Task: estimate the r2SCAN result for lanthanum fluoride sulfide (LaSF) (P4/nmm, No. 129).
Answer: mean atomic volume 19.0 Å³ per atom
In experiments on LaSF (P4/nmm), the volume is 19.09 Å³/atom (diffraction).